DFT results

Al1 Ga2 N3 in P63mc | DFT (LDA) | hole eff. mass (directional harmonic avg.) 0.562 m_e
WMoS4 in P-6m2, +1% uniaxial strain along [0001] | GW (G0W0@LDA) | calculated bandgap 1.41 eV [experiment: unstrained WMoS4 (alloy, P63/mmc): band gap = 1.4 eV (photoluminescence at ambient conditions)]
Mo in Im-3m | DFT-r2SCAN | density of states within about 0.2 eV of the Fermi energy 0.562 states/eV per atom | avg. Fermi velocity v_F 8.285 10⁵ m/s | E − E_fcc -478.6 meV per atom
Au1 B1 Se2 in P3m1, biaxially strained by -1.5% in the (0001) plane | WC | density of states within about 0.2 eV of the Fermi energy 0.233 states/eV per atom
cristobalite-type AlPO4 in I-4 | DFT-PBE | bulk modulus 20 GPa [experiment: AlPO4 (berlinite, P3121): bulk modulus = 29.3 GPa (single crystal, 298 K, adiabatic)]
Ni1 Pt7 in P2/m, biaxially strained by -1% in the (001) plane | DFT-PBEsol | lattice parameter a 4.691 Å | b 2.717 Å | c lattice constant 9.178 Å | volumetric mass density 20.53 g/cc | mean nearest-neighbor separation 2.684 Å | distance from nickel to the closest atom in its first coordination shell 2.662 Å
Cd3 Mn2 Te5 in R-3m | MACE-MPA-0 (machine-learned potential) (remark: not the ground state) | lowest zone-centre optic mode frequency (negative when imaginary) 13.05 cm⁻¹
F5 Fe4 Se3 in Cmcm | DFT-PBEsol (remark: not the ground state) | total magnetic moment per atom 1.22 Bohr magnetons per atom
Mo1 S1 Se1 in P-6m2, biaxially strained by -2.4% in the (0001) plane | PBE+D3(BJ) (remark: doubtful) | ε_s 14.2
Mo3 N4 Nb1 in P-6m2, biaxially strained by +1% in the (0001) plane, cell otherwise fixed | DFT-r2SCAN (remark: doubtful: the average over energy may be far from the value at the Fermi level itself, and can even change the other way) | density of states within about 0.4 eV of the Fermi energy 0.451 states/eV per atom
O9 Pb3 Ti2 Zr1 in Pmm2, biaxially strained by +1% in the (001) plane | DFT-r2SCAN | calculated lowest direct bandgap 2.624 eV
Ag2 Ga1 Te4 V1 in I-4, under uniaxial strain of +2% in the [001] direction | DFT (LDA) | volume 28.7 Å^3/atom